DFT results

[r²SCAN] Rb₃HSe₂O₈ (space group No. 12): volume = 17.1 A^3/atom [experiment: Rb3HSe2O8 (C2): volume 16.71 Å³/atom (4 K, diffraction)]
[r²SCAN+rVV10] MgIn₂Te₂Se₂ (space group No. 5): modulus of rigidity (G) = 15.0 GPa, tensile modulus = 38.6 GPa, Poisson ratio (ν) = 0.29, theoretical density = 4.98 g/cc, hydrostatic bulk modulus = 29.6 GPa, A_U = 1.3